Simulation summary

[PBE] SiO2 (C2/c), -0.8% biaxial strain in the (010) plane: first-shell O bond distance (max.) = 1.638 angstrom, relative change in the (010) interplanar spacing = -0.338 %
[WC] BaWP2O8 (C2/m) (remark: doubtful: it includes the strain energy of another functional's geometry): formation energy = -2.35 eV per atom
[MEAM (force field)] FeCo7 (P-6m2), +1.6% biaxial strain in the (0001) plane, other dimensions held: strain energy = 8.169 meV atom⁻¹, mean in-plane normal stress in the tension-positive convention = 7.016 GPa
[SevenNet-l3i5 (machine-learned potential)] Pb3HfTi2O9 (Cmmm), at 4 GPa: volume per atom = 12.9 Å3/atom
[r²SCAN+rVV10] ordered WSe1.25Te0.75 (Cm, monoclinic), +1.6% biaxial strain in the (100) plane: calculated band gap = 0.66 eV
[EAM (force field)] ZrTi2 (P6/mmm, hexagonal), +1.5% biaxial strain in the (0001) plane (remark: without LO-TO splitting): top zone-centre optical mode = 254 1/cm
[SevenNet-0 (machine-learned potential)] LaSrAlTiO6 (F-43m): lowest optical-branch frequency at the BZ center (negative for an imaginary mode) = -129.3 1/cm
[PBE+D3(BJ)] W2Re2S3Se5 (P3m1): volume per atom = 18.5 Å3/atom
[PBEsol] TaNbN (P4/nmm, tetragonal), +2% biaxial strain in the (110) plane: volume per atom = 13.2 Å3/atom
[SCAN] ordered W0.25Mo0.75S2 (Pmm2, orthorhombic) (remark: doubtful): electron effective mass = 0.70 m_e
[PET-OMat-S (machine-learned potential)] Heusler NbRu2Al, at 4.5 GPa: volume per atom = 14.6 Å3/atom; vs lab value: NbRu2Al (Fm-3m) at ambient pressure: volume 14.43 Å³/atom (diffraction)
[PBEsol] B2 PtAl (Pm-3m, cubic): bulk modulus K = 203 GPa
[PET-OMat-S (machine-learned potential)] cubic Cs2AgSbBr6: volume per atom = 36.8 Å3/atom
[PBE] Mg2ZnO3 (P-3m1, trigonal), +2% uniaxial strain along [0001] (remark: without LO-TO splitting): top zone-centre optical mode = 593 1/cm
[PBEsol] ordered Al0.5Ga0.5P0.75As0.25 (Pm, monoclinic), +0.8% uniaxial strain along [100]: volume per atom = 21.0 Å3/atom
[PBEsol] chalcopyrite CuAlSe2, +3% biaxial strain in the (001) plane, other dimensions held (remark: doubtful): εs = 11.0; vs lab value: unstrained CuAlSe2 (I-42d): static permittivity 8.28 (in the basal plane, polarised infrared reflectivity)